DFT results

Ti₂CaSrO₆ (Imm2) by PBE+U => calculated band gap 2.45 eV
Suzuki-type CoLi₆Cl₈, (111)-plane biaxial strain: -0.8% by PBEsol (remark: doubtful: the average over energy may be far from the value at the Fermi level itself, and can even change the other way) => density of states within about 0.4 eV of the Fermi level 0.261 states/eV per atom, spin polarisation near the Fermi level -94.94 %
SC16 copper(I) bromide, at 4 GPa by PBEsol => lattice constant a 6.652 Å, density 6.474 g/cm³, mean distance to the nearest neighbour 2.384 Å, shortest distance from Br to its first shell of neighbours 2.384 Å, longest distance from Br to its first shell of neighbours 2.580 Å, change in volume -5.357 % [lab value: CuBr (F-43m) at ambient pressure: density 5.05 g/cm³]
cobalt aluminide (P2₁3), uniaxially strained by -1% along [001] by PBEsol => density 6.108 g/cm³, mean distance to the nearest neighbour 2.357 Å, shortest distance from Al to its first shell of neighbours 2.357 Å, longest distance from Al to its first shell of neighbours 2.817 Å, mean transverse strain 0.268 % [lab value: unstrained CoAl (Pm-3m): density 6.07 g/cm³ (pycnometric)]
Ho3Co2Si3 (Cmcm) by PBE => energy of formation -0.76 eV per atom
SnPbLa₂Se₆ (I4/m) by MACE-MPA-0 (machine-learned potential) => lowest optical phonon at the zone centre (negative if imaginary) -96.06 cm⁻¹
rock salt calcium selenide (Fm-3m) by GW (G0W0@PBE) => calculated band gap 3.70 eV [lab value: band gap 3.85 eV (NaCl type, single crystal, 2 K, indirect, X conduction band to Γ valence band)]
SiCO₄ (P2₁), (010)-plane biaxial strain: +1.6% by r2SCAN => energy relative to the unstrained cell 2.389 meV/atom, mean in-plane stress, positive in tension 2.795 GPa
ZrHf₃O₈ (P1), applied [010]–[001] shear of +0.75% by PBEsol (remark: doubtful) => hole mass (harmonic mean over directions) 2.646 m_e
FeTaO2Se2 (P2/m), +0.75% uniaxial strain along [001] by AM05 => density of states within about 0.4 eV of the Fermi level 0.521 states/eV per atom, largest spin moment on one atom 3.128 μB
CrB-type NiZr, (001)-plane biaxial strain: -1.6% by PBEsol => volume 15.9 Å³ per atom [lab value: unstrained NiZr (Cmcm): volume 16.65 Å³/atom (diffraction)]
Zn₂CdS₃ (P3m1), (0001)-plane biaxial strain: +1.6% by PET-OMat-S (machine-learned potential) => volume 22.6 Å³ per atom
cubic LAO (Pm-3m) by HSEsol => calculated smallest direct gap 4.910 eV [lab value: LaAlO3 (R-3c): band gap 5.6 eV (single crystal, optical measurement)]
SnTiBa₂O₆ (Pmm2) by HSE06 => calculated smallest direct gap 3.699 eV
Pt₂SSeTe₂ (Pm), (001)-plane biaxial strain: +2% by rev-vdW-DF2 => lattice constant a 5.078 Å, lattice constant b 3.980 Å, lattice constant c 6.663 Å, density 9.329 g/cm³, mean distance to the nearest neighbour 2.570 Å, shortest distance from S to its first shell of neighbours 2.475 Å
Ru₃LaSi₂ (P6/mmm), uniaxially strained by -3% along [0001] by PBE => lowest optical phonon at the zone centre (negative if imaginary) 55.90 cm⁻¹
strontium stannate (R-3), at the lattice parameters of CdSnO₃ by LDA => calculated band gap 3.24 eV [lab value: unstrained SrSnO3 (perovskite, Pnma): optical gap 4.06 eV]
SnVLi₇ (Cmmm) by PBE => calculated gap between filled and empty bands at the mesh's k-points, which can be wider than the band gap (0 if under 0.1 eV) 0.00 eV
zirconium silicate (R-3m), at 2 GPa by PBE => volume 22.4 Å³ per atom [lab value: ZrSiO4 (I41/amd) at ambient pressure: volume 10.91 Å³/atom (diffraction)]
Mg3Zn5O8 (P3m1), P3m1 order with 12% unlike pairs by r2SCAN (remark: doubtful: it includes the strain energy of another functional's geometry) => energy of formation -2.13 eV per atom
Pb₅SSe₂Te₂ (R3m) by revTPSS (remark: doubtful) => mean electron mass 0.13 electron masses
β-iron(II) selenide (P4/nmm) by rVV10 (remark: not the ground state; doubtful) => volume 18.8 Å³ per atom [lab value: volume 19.68 Å³/atom (293 K, diffraction)]
lanthanum tantalate (P2/c), uniaxially strained by +0.5% along [001] by WC => hole mass (harmonic mean over directions) 1.855 m_e, energy relative to the unstrained cell 0.190 meV/atom, uniaxial stress, positive in tension 0.905 GPa
FeInLi₂O₄ (I-4m2), applied [100]–[001] shear of +3.6% by SevenNet-0 (machine-learned potential) => energy relative to the unstrained cell 2.748 meV/atom, shear stress 2.358 GPa